Q: What does HSEsol give for α-iron orthosilicate?
A: The B0 is 148 GPa.
Measurements on Fe2SiO4 (Pnma) find a bulk modulus of 132 GPa (fayalite (olivine), single crystal, 300 K, isothermal, K' fixed at 4, to 14.0 GPa, natural crystal with minor Mn and Mg, high-pressure X-ray diffraction).

Task: estimate the BLYP result for LiNO3 (R-3c).
Answer: lattice parameter a 4.794 angstrom and c-axis lattice parameter 15.641 angstrom
In the lab, it shows a = 4.692, c = 15.22 Å.

Q: What does HSE06 give for perovskite europium manganite?
A: The calculated bandgap is 1.78 eV.

Q: What does PET-OMat, Reuss's bound at 300 K, on a structure that the potential relaxed and DFT didn't give for Ni (Fm-3m)?
A: The B0 is 192 GPa.
In experiments on it, the bulk modulus is 183 GPa (fcc, polycrystal).

Task: estimate the r²SCAN result for B2 ZrRu (#221).
Answer: atomic volume 17.3 Å3/atom
When it is measured, the volume is 17.21 Å³/atom (diffraction).

Task: estimate the RPBE result for V2AlC MAX phase (P63/mmc) (remark: without LO-TO splitting).
Answer: highest Γ-point phonon frequency 682 cm^-1

Task: estimate the r2SCAN+D3 result for tetragonal CsPb2Br5.
Answer: B0 17 GPa
In experiments on it, the bulk modulus is 11.5 GPa (tetragonal layered, high-pressure diffraction).

Task: estimate the vdW-DF3-opt2 result for CuHg(SeO3)2 (#14).
Answer: lattice parameter a 7.632 angstrom, unit-cell edge length b 10.438 angstrom, c-axis lattice parameter 7.390 angstrom and lattice angle β 94.32 deg

Task: estimate the r2SCAN0 result for β-gallium(II) sulfide (#194).
Answer: B0 26 GPa
Experiment gives GaS (P63/mmc) a bulk modulus of 37 GPa.

Q: What does r²SCAN give for Pd (Fm-3m)?
A: The compressional wave velocity vp is 4.68 km s⁻¹, the transverse speed of sound is 2.20 km s⁻¹ and the Debye temperature TD is 297 K.
In the lab, it shows a longitudinal speed of sound of 4540 m/s (fcc, 293 K), a transverse speed of sound of 1900 m/s, or 1.9 km/s (fcc) and a Debye temperature of 274 K (compiled low-temperature limit).

Task: estimate the PBE0 result for BaTe4O9 (#15).
Answer: atomic volume 17.4 Å3/atom
In the lab, it shows a volume of 16.88 Å³/atom (293 K, diffraction).

Q: What does BEEF-vdW give for cubic Laves phase LaAl2 (Fd-3m)?
A: The atomic volume is 22.4 Å3/atom.

Task: estimate the revPBE+D3 result for Cd2Re2O7 (#227).
Answer: compressional wave velocity vp 5.49 km s⁻¹, transverse speed of sound 2.89 km s⁻¹ and Debye temperature TD 415 K
Experiment gives it a Debye temperature of 458 K.

Q: What does revPBE give for beta-AgI (P63mc)?
A: The calculated bandgap is 1.52 eV.
When it is measured, the band gap is 2.8 eV (wurtzite, 300 K).

Q: What does PBE+D3 give for C15 ZrCr2 (#227)?
A: The atomic volume is 14.7 Å3/atom.
In the lab, it shows a volume of 15.65 Å³/atom (diffraction).

Q: What does r2SCANh give for NdVO4 (I41/amd) (remark: 4f levels left out)?
A: The calculated bandgap is 4.29 eV.
In the lab, it shows an optical gap of 3.72 eV (zircon, single crystal, 298 K, direct, optical absorption).

Task: estimate the vdW-DF2 result for tetragonal magnesium fluoride.
Answer: lattice parameter a 4.709 angstrom and c-axis lattice parameter 3.102 angstrom
Experimentally, it has a = 4.62 Å (tP6).

Task: estimate the HSE06 result for Pb2VO2(SeO3)2Cl (P21).
Answer: atomic volume 16.4 Å3/atom
Measurements on Pb2VO2(SeO3)2Cl (P21) find a volume of 15.75 Å³/atom (293 K, diffraction).

Q: What does vdW-DF-cx give for hcp terbium (#194)?
A: The lattice parameter a is 3.553 angstrom and the c-axis lattice parameter is 5.575 angstrom.
Experiment gives it a = 3.604, c = 5.698 Å (hexagonal).

Task: estimate the PBE result for rock-salt CsH (Fm-3m).
Answer: atomic volume 33.3 Å3/atom
In experiments on it, the volume is 32.40 Å³/atom (diffraction).

Task: estimate the r²SCAN result for indium(I) iodide (#63) (geometry from r2SCAN plus rVV10 nonlocal correlation).
Answer: high-frequency dielectric constant ε∞ 9.10
As measured, it has an electronic permittivity of 7.7.

Task: estimate the vdW-DF3-opt2 result for C40 CrSi2 (P6222).
Answer: lattice parameter a 4.396 angstrom and c-axis lattice parameter 6.344 angstrom
Measurements on it find a = 4.428, c = 6.369 Å (hexagonal C40).

Task: estimate the LAK result for eta-AuSn4 (#68).
Answer: E_f 0.19 eV atom⁻¹
In experiments on AuSn4 (η, Aea2), the formation enthalpy is -38.7 kJ/mol (273 K).

Task: estimate the PBE+D3 result for double perovskite Ca2AlTaO6.
Answer: static dielectric constant κ 22.0
In the lab, Ca(Al0.5Ta0.5)O3 (alloy, perovskite, P21/c) shows a static permittivity of 20 (ceramic, microwave frequency).